Relaxed structures from a DFT study of Ta on As's site in As2Te3 (C2/m)

They can include metastable forms and reference structures, such as a clean host or a free molecule. Learned potentials proposed many of the starting structures, and made any amorphous part.

A periodic cell (As19TaTe30), relaxed in DD-RSH-CAM:
50
Lattice="-0.8559 0 9.9521 7.3066 -10.0542 0.0239 7.3066 10.0542 0.0239" pbc="T T T"
Te 5.48 1.84 0.132
Te 5.478 -2.095 0.271
Te 5.355 6.065 0.324
Te 5.31 -6.139 0.451
Te 12.626 -0.012 0.451
As 10.097 -3.968 1.327
As 2.958 -2.104 1.36
As 3.106 1.863 1.425
As 10.109 0.006 1.484
As 10.088 3.994 1.488
Te 7.365 -0.055 2.622
Te 7.333 4.039 2.599
Te 7.45 -4.126 2.744
Te 7.644 -8.075 2.816
Te 7.563 8.065 2.773
Te 3.61 -4.106 3.334
Te 10.836 -2.003 3.429
Te 3.813 -0.108 3.36
Te 3.83 4.052 3.394
Te 10.752 2.008 3.469
As 8.221 2.008 4.114
As 8.348 -2.05 4.181
As 8.428 6.024 4.219
As 8.629 -6.1 4.294
As 1.357 -0.04 4.274
As 5.136 2.428 5.417
As 5.189 6.225 5.7
As 12.687 0.017 5.832
As 5.449 -6.064 5.892
As 5.158 -1.864 6.413
Te 2.518 -2.043 6.59
Te 10.181 0.01 6.582
Te 2.821 1.907 6.589
Te 10.222 3.953 6.607
Te 10.034 -3.987 6.658
Te 6.246 4.184 7.029
Te 6.334 0.566 7.078
Te 6.247 8.069 7.337
Te 6.339 -8.112 7.359
Te 6.323 -4.21 7.541
Ta 3.915 -0.257 8.193
As 3.575 4.133 8.539
As 3.616 -4.306 8.648
As 10.875 -1.935 8.583
As 10.824 1.9 8.594
Te 1.439 -0.026 9.545
Te 8.349 -2.004 9.631
Te 8.312 1.935 9.591
Te 8.34 5.946 9.64
Te 8.422 -6.101 9.682
